1. La2OCl (space group R-3m, #166): LAK formation energy per atom -2.45 eV atom⁻¹
2. Hf2ZrAg (space group P4/mmm, #123): HSE06 formation energy per atom -0.01 eV atom⁻¹
3. Li2LaS3 (space group P-3m1, #164): PET-OMat-S (machine-learned potential) formation energy per atom -1.37 eV atom⁻¹
4. monoclinic tungsten trioxide (space group P21/c, #14): PBEsol formation energy per atom -2.21 eV atom⁻¹ [observed: formation enthalpy -842.9 kJ/mol]
5. Cs2HfCl2I4 (space group C2/m, #12): HSE06 formation energy per atom -1.70 eV atom⁻¹
6. Sc3InO (space group Pm-3m): r²SCAN formation energy per atom -1.64 eV atom⁻¹
7. In4BP3Sb2 (space group Cm, #8): r²SCAN formation energy per atom -0.15 eV atom⁻¹
8. Ag2BiAsO6 (space group C2): HSE06 formation energy per atom -0.68 eV atom⁻¹
9. ordered Mg0.4Cd0.6S (space group Imm2, #44): PET-OMAD-S+D3(BJ) (machine-learned potential) formation energy per atom -1.00 eV atom⁻¹
10. ordered Hg0.5Zn0.5C2N2S2 (space group I-4, #82): vdW-DF3-opt1 (remark: doubtful: it relaxed to a cell whose proportions differ from the given one's by over 8%) formation energy per atom 0.08 eV atom⁻¹
11. ordered ZrS0.5SeTe0.5 (space group Cm, #8): r²SCAN+D3(BJ) formation energy per atom -1.51 eV atom⁻¹
12. VNi2Si2 (space group I4/mmm): MACE-MPA-0 (machine-learned potential) formation energy per atom -0.41 eV atom⁻¹
13. rubidium telluride (Rb2Te) (space group P4/nmm, #129): PBEsol+D3 formation energy per atom -1.09 eV atom⁻¹
14. ordered In0.75Al0.25Sb0.25As0.75 (space group R3m, #160): PET-OMat-S (machine-learned potential) formation energy per atom -0.23 eV atom⁻¹
15. WPdCo (space group Cmcm, #63): PET-OMat-S (machine-learned potential) formation energy per atom -0.04 eV atom⁻¹
16. CdZn6S7 (space group R3m, #160): LDA (remark: doubtful: it includes the strain energy of another functional's geometry) formation energy per atom -0.83 eV atom⁻¹
17. VMnIn (space group I4mm, #107): PBEsol formation energy per atom 0.05 eV atom⁻¹
18. V2STe3 (space group P-3m1): LDA (remark: doubtful: it includes the strain energy of another functional's geometry) formation energy per atom -0.44 eV atom⁻¹
19. Au2Cu2InSn (space group I4mm): vdW-DF2 formation energy per atom -0.06 eV atom⁻¹
20. CdSiPBi (space group I212121, #24): MACE-MPA-0 (machine-learned potential) (remark: doubtful: it relaxed to a cell whose proportions differ from the given one's by over 8%) formation energy per atom 0.07 eV atom⁻¹
21. ordered In0.75Ga0.25N (space group R-3m, #166): HSE06 formation energy per atom 0.24 eV atom⁻¹
22. Pd5InAs (space group P4/mmm, #123): PBEsol formation energy per atom -0.51 eV atom⁻¹
23. Ga2AlBAs4 (space group I-42m, #121): PBEsol formation energy per atom -0.20 eV atom⁻¹
24. Sc4C2SbAs (space group P-6m2, #187): LAK (remark: doubtful: it includes the strain energy of another functional's geometry) formation energy per atom -0.83 eV atom⁻¹
25. ordered CaPdRuSi1.5Ge0.5 (space group C2, #5): r²SCAN formation energy per atom -0.78 eV atom⁻¹
26. KRbSnCl6 (space group P3m1, #156): HSE06 formation energy per atom -1.56 eV atom⁻¹
27. KNa3SiCN4 (space group Cm, #8): PBEsol formation energy per atom -0.27 eV atom⁻¹
28. Li4ZrS4 (space group I-42m, #121): PET-OMAD-S+D3(BJ) (machine-learned potential) formation energy per atom -1.39 eV atom⁻¹
29. InGa2Sb3 (space group C2221, #20): r²SCAN+rVV10 (remark: doubtful: it includes the strain energy of another functional's geometry) formation energy per atom -0.19 eV atom⁻¹
30. Al2Ni3As (space group R-3m, #166): LDA formation energy per atom -0.36 eV atom⁻¹
31. NbCo2Zn (space group Fm-3m, #225): RPA@PBEsol (remark: doubtful: it includes the strain energy of another functional's geometry) formation energy per atom -0.15 eV atom⁻¹
32. AlGaS3 (space group Cc, #9): PBEsol formation energy per atom -0.88 eV atom⁻¹